First-principles data

## BiTe in Fm-3m
PBEsol+SOC results
N(E) within ~0.2 eV of E_F: 0.564 states/eV per atom
avg. Fermi velocity v_F: 10.55 10⁵ m/s

## Ti₄Si₂CN in P3̄m1
LDA results
formation energy per atom: -1.3 eV atom⁻¹

## Xe in P6₃/mmc
HSE06+D3 results
calculated minimum direct band gap: 7.382 eV
harmonic average of the effective mass of holes over crystal directions: 2.216 mₑ
measured: Xe (solid, Fm-3m): band gap = 9.3 eV (55 K)

## Zr3W2 in I4/mmm, -0.8% uniaxial strain along [001]
HSE03 results
mean atomic volume: 20 A^3/atom

## AgSrO₂ in P4/mmm
LAK results
formation energy per atom: -1.7 eV atom⁻¹

## PbGe₃ in P4̄m2, under biaxial strain of -1% in the (110) plane
WC results
mean atomic volume: 27 A^3/atom

## Bi₃PtRh₄La₂ in P4̄m2
HISS results
mean atomic volume: 22 A^3/atom

## V2Mo2O7 in C2/m
r2SCAN results
mean atomic volume: 12 A^3/atom

## Ag₄Ni₃Co in R3m
MACE-MPA-0 (machine-learned potential) results
lowest optical phonon frequency at Γ (imaginary shown as negative): 31.96 cm^-1

## χ-Co₃W, under biaxial strain of -1.2% in the (0001) plane
HSE06 results
calculated E_gap: 0.0 eV

## BaCu3Si in P4/nmm
PBEsol results
N(E) within ~0.2 eV of E_F: 0.521 states/eV per atom

## SnMn₂Se₄ in I4̄2m
HSE06 results
calculated E_gap: 1.9 eV

## Al₂Fe₃Ti in P4/mmm, under biaxial strain of -2.4% in the (001) plane
MN15-L results
remark: doubtful
magnetization M: 0.8 μB per atom

## C₂N₂S₃ in Pnma, at p = 8 GPa
HSE06+D3 results
a: 9.544 angstrom
unit-cell edge length b: 11.70 angstrom
c-axis lattice parameter: 3.630 angstrom
density ρ: 2.429 g/cc
mean nearest-neighbour (NN) spacing: 1.426 angstrom
shortest S nearest-neighbour distance: 1.660 angstrom
measured: C2N2S3 (Pnma): a = 10.14, b = 12.82, c = 4.35 Å (diffraction, on the paper's own axes)

## MoLi₂Cu₂O₄ in C2/m
PBEsol+DMFT results
largest screened d-shell local moment in the paramagnetic phase: 0.442 Bohr magnetons
largest instantaneous d-electron local moment: 1.722 Bohr magnetons
quasiparticle mass renormalisation: 1.250

## Mg₄CsSbAs₂ in P4/mmm, under biaxial strain of +2% in the (100) plane
PET-OMat-S (machine-learned potential) results
energy relative to the unstrained structure: 3.740 meV/atom
mean in-plane stress σ_∥ (positive = tensile): 0.988 GPa

## Fe3Co in Immm, +4.5% biaxial strain in the (010) plane
PBEsol+DMFT results
calculated E_gap: 0.0 eV

## ZrHfSiO₆ in P3m1
PBEsol results
mean atomic volume: 10 A^3/atom

## VRb₂Br₅ in I4mm
LDA results
magnetization M: 0.2 μB per atom

## PdPtSi in Pnma
vdW-DF3-opt1 results
N(E) within ~0.4 eV of E_F: 0.186 states/eV per atom

## FeI₃ in R3̄
r2SCAN+rVV10 results
formation energy per atom: -0.6 eV atom⁻¹

## AgBC₄PN₃ in R3m
r2SCAN results
remark: doubtful
harmonic average of the effective mass of holes over crystal directions: 2.191 mₑ

## In2SnS in I-42d
MACE-MPA-0+D3(BJ) (machine-learned potential) results
formation energy per atom: -0.2 eV atom⁻¹

## ramsdellite TiO₂, under biaxial strain of +1% in the (100) plane
GW (G0W0@r2SCAN) results
calculated minimum direct band gap: 4.212 eV
measured: unstrained TiO2 (anatase, I41/amd): smallest direct gap = 3.5 eV